First-principles data

Crystal & Symmetry & Case & Method & Result & experiment \\
\hline
monoclinic MnSb₂S₄ & - & +0.75% (001) biaxial strain & HSEsol & largest atomic spin magnetic moment 4.466 μ_B & - \\
B3 AgCl & - & - & GFN1-xTB (tight binding) & mean atomic volume 27.7 Å3/atom & AgCl (Fm-3m): volume = 21.33 Å³/atom (diffraction) \\
Li2NbOsO6 & R3 & -2.4% biaxial strain in the (0001) plane & r2SCAN & net magnetization 0.30 μB per atom & - \\
Mg3Zn3W2N8 & Pm & +3% biaxial strain in the (001) plane & PBEsol & effective mass of electrons 1.34 m₀ & - \\
ordered Mg₀.₂Zn₀.₈Se₀.₆Te₀.₄ & R3m, rhombohedral & - & SCAN & effective mass of electrons 0.14 m₀ & - \\
Sb₂S₃ & - & sheet & PBE+D3 & electron affinity χ 5.12 eV & - \\
ordered In₀.₆Al₀.₄P & I4̄m2, tetragonal & -1% (001) biaxial strain & PBEsol & reciprocal of the direction-averaged inverse hole effective mass 0.231 m₀; energy difference ΔE with respect to the unstrained lattice 1.520 meV/atom; average in-plane normal stress (+ tensile, − compressive) -1.044 GPa & - \\
Sr₂HfPbO₆ & P4/mmm, tetragonal & - & PBE & calculated density 7.335 g/cm^3; ⟨dNN⟩ 2.252 angstrom; unit-cell parameter a 5.940 angstrom; lattice parameter c 4.215 angstrom; Pb-site bond length averaged over the 6 nearest neighbours 2.135 angstrom & - \\
ordered Hf₀.₆Zr₀.₄Se₂ & P3̄m1, trigonal & - & MACE-MPA-0+D3(BJ) (machine-learned potential) & elastic stiffness c44 12.03 GPa; Hill-averaged Poisson ratio 0.181 & - \\
K₄HgAs₂ & R3̄m, rhombohedral & - & PBE+D3 & lowest q = 0 optical phonon frequency ν_opt (minus sign if imaginary) 30.73 1/cm & - \\
AgGaO₂ & P4/mmm, tetragonal & - & vdW-DF-C09 & mean atomic volume 12.6 Å3/atom & AgGaO2 (Pna21): volume = 13.59 Å³/atom (293 K, diffraction) \\
NbMoPt₂ & Pmm2, orthorhombic & - & r2SCAN & ΔEf -0.53 eV atom⁻¹ & - \\
Co2SiGe & P4/mmm & +2% uniaxial strain along [110] & vdW-DF2 & net magnetization 0.31 μB per atom & - \\
orthorhombic FeS₂ & - & - & PBEsol & calculated density 5.103 g/cm^3; ⟨dNN⟩ 2.195 angstrom; unit-cell parameter a 4.371 angstrom; unit cell dimension b 5.338 angstrom; lattice parameter c 3.347 angstrom; S-site bond length averaged over the 4 nearest neighbours 2.216 angstrom & density = 4.87 g/cm³ (marcasite, 298 K), a = 4.447, b = 5.429, c = 3.385 Å (marcasite, single crystal, 160 K, Pnnm setting, single-crystal X-ray diffraction, on the paper's own axes) \\
SnS2 & - & sheet, +3% biaxial strain in its plane & r2SCAN & electron affinity χ 5.31 eV & - \\
ordered Ba₀.₅Sr₀.₅ZrO₃ & Fm3̄m, cubic & - & PBE & calculated energy band gap 3.37 eV & - \\